- rhombohedral LaGaO3 in R-3c, +2.4% uniaxial strain along [1-100]: HSE06+BSE RI at 589 nm (incl. excitons) 2.190
- triclinic NaAlSnTeSe3 in P1: HSE theoretical band gap Eg 2.68 eV
- tetragonal CaRhNiGa2 in I-4m2: HSEsol theoretical band gap Eg 0.00 eV
- CdHg3Te4 in R3m, at 0.5 GPa: GGA-PBEsol average volume per atom 34.0 Å³/atom
- tetragonal Nb3Au2 in I4/mmm, -1.5% uniaxial strain along [100]: r²SCAN cell length c 15.34 angstrom, density ρ 12.68 g/cm³, mean NN distance 2.840 angstrom, minimum first-shell coordination distance d_min of Au 2.839 angstrom, longest Au–neighbour distance in the first coordination sphere 3.429 angstrom, mean strain normal to the load axis 0.575 % [measured: unstrained Nb3Au2 (I4/mmm): a = 3.38, c = 15.18 Å (diffraction)]
- orthorhombic B3N2P in C222: PET-MAD-S 1.6 (machine-learned potential) (remark: without LO-TO splitting) highest optical phonon frequency at Γ 1121 cm^-1
- Mg5CdZn2O8 in P4/mmm, at 5 GPa: MACE-MPA-0 (machine-learned potential) average volume per atom 10.1 Å³/atom
- hexagonal CaAuSb in P6_3mc: WC mean density of states in a window of roughly ±0.2 eV centred on EF 0.060 states/eV per atom
- tetragonal Sc4AuAg3 in P4/mmm: HSE E_f -0.43 eV atom⁻¹
- Ga4BAs5 in I-4m2: DFT-LDA average volume per atom 20.3 Å³/atom
- delafossite CuAlO2 in R-3m, -3% biaxial strain in the (11-20) plane: HSE theoretical direct gap Eg,dir 3.906 eV
- rhombohedral TiTa3Zr2N6 in R32: r²SCAN intrinsic resistivity at 300 K 38.4 μΩ·cm